Calculated properties

Within MS-B86bl, copper incorporated on the cobalt sublattice (Cu_{Co}) in B2 AlCo (sublattice concentration 1/16) is found to have a DOS near EF (about ±0.4 eV) of 0.471 states/eV per atom.
Fe substituting for Ru in MgLa4Ru (F-43m) (1 in 4) was studied in r2SCANh, where its calculated HOMO-LUMO gap equals 0.000 eV.
The (10-11) surface of RuIr2Co2 (R-3m) (9.1 Å film) was studied in BEEF-vdW, where its magnetic moment equals 0.7 μ_B/atom.
Within rMS-RPBEl, a (1 1 1)-oriented SnCu3 surface (No. 221) (d_slab = 4.4 Å) (remark: doubtful) is found to have a vacuum work function of 4.3 eV.
Within DFT (LDA), Ba4Rb3CsAs2Sb2 (No. 107) (remark: doubtful: it includes the strain energy of another functional's geometry) is found to have an enthalpy of formation of -0.7 eV atom⁻¹.
Within DFT-r2SCAN, a (11-20)-oriented Sn4AuCo surface (No. 166) (d_slab = 13.4 Å) is found to have a vacuum work function of 4.4 eV.
Arsenic incorporated on the tellurium sublattice (As_{Te}) (next to 1 Be and 3 Zn) in ZnHgBe2Te4 (No. 156) (sublattice concentration 1/16) was studied in DFT-r2SCAN, where its energy of substitution equals 0.7 eV.
The (101) surface of Au5Zn4Ge (P4/mmm) (6.3 Å film) was studied in DFT-HSE06, where its calculated band gap equals 0.0 eV.
A 2D sheet of GaIn3Se2S2 (No. 6) (1L) was studied in DFT (LDA) (remark: doubtful), where its E_vac − E_CBM equals 4.9 eV.
Within DFT-PBEsol, gold incorporated on the ruthenium sublattice (Au_{Ru}) in B2 RuTi (No. 221) (sublattice concentration 1/16) is found to have a DOS near EF (about ±0.4 eV) of 0.443 states/eV per atom.
BiSF (No. 62) was studied in HISS+SOC, where its CBM effective mass equals 0.66 m₀.
The (0001) surface of MnCo3 (R-3m) (9.9 Å film) was studied in DFT-PBEsol (remark: doubtful: the cells may be in different spin or electronic states, so their differences needn't come from the stated change), where its magnetic moment equals 1.0 μ_B/atom.
a (1 0 0)-oriented Cu4Au2Pt3 surface (No. 12) (d_slab = 16.0 Å) was studied in EAM (force field), where its specific surface energy equals 2.1 J m⁻².
Within r2SCAN+D3(BJ), Y4Mg5Ca (No. 123) is found to have a DOS near EF (about ±0.4 eV) of 0.920 states/eV per atom.
CuCeCsS3 (No. 63) was studied in PBE0 (remark: doubtful: the k-points may have missed a band edge, or a crossing of bands), where its calculated largest eigenvalue gap in the neighborhood of the Fermi level equals 2.761 eV and its calculated HOMO-LUMO gap equals 2.761 eV.
Within DFT-r2SCAN, Cu8Y3PrP8 (No. 107) is found to have a magnetic moment of 0.1 μ_B/atom.
Within DFT-PBEsol, a (1 1 0)-oriented Sc2SbTe surface (No. 123) (d_slab = 11.6 Å) is found to have a specific surface energy of 0.5 J m⁻².
a (0 1 0)-oriented IrYSi surface (No. 62) (d_slab = 4.2 Å) was studied in HSEsol, where its calculated band gap equals 0.0 eV. Measurements on bulk IrYSi (Pnma) find a band gap of 0 eV (a metal, no gap).
Within PBE0, chlorine incorporated on the germanium sublattice (Cl_{Ge}) in FeSi-type RuGe (with 25% chlorine) (remark: doubtful: a hybrid seldom loses a moment, so this one has probably kept a false state from its start) is found to have a calculated largest eigenvalue gap in the neighborhood of the Fermi level of 0.540 eV, a calculated HOMO-LUMO gap of 0.000 eV, a cell spin magnetic moment of 0.111 μ_B and a largest local spin magnetic moment μ_spin of 0.058 μ_B. Measurements on undoped RuGe (B20 cubic, P213) find a band gap of 0.15 eV (ceramic, electrical resistivity).
Within r2SCAN+rVV10, a (1 0 0)-oriented K3H2F surface (No. 71) (d_slab = 9.7 Å) is found to have a specific surface energy of 0.4 J m⁻².
Within vdW-DF2, a (1 1 0)-oriented CrMo4W4 surface (No. 69) (d_slab = 8.0 Å) is found to have a DOS near EF (about ±0.2 eV) of 1.024 states/eV per atom.
Within DFT-PBEsol, a (1 0 0)-oriented ordered In0.8Ga0.2As surface (No. 82) (d_slab = 4.7 Å) is found to have a specific surface energy of 0.8 J m⁻².
Within DFT-HSE06, palladium incorporated on the nickel sublattice (Pd_{Ni}) (next to 4 Co and 4 Ni) in Ni5Co5Y2 (No. 47) (sublattice concentration 1/10) (remark: doubtful: the cells may be in different spin or electronic states, so their differences needn't come from the stated change) is found to have an energy of substitution of -0.5 eV.
Within DFT-r2SCAN, a (0 1 0)-oriented VO2 surface (No. 2) (d_slab = 10.0 Å) is found to have an avg. NN distance rNN of 1.742 Å, a film thickness (nucleus to nucleus) of 8.930 Å and a minimum nearest-neighbour distance of 1.660 Å.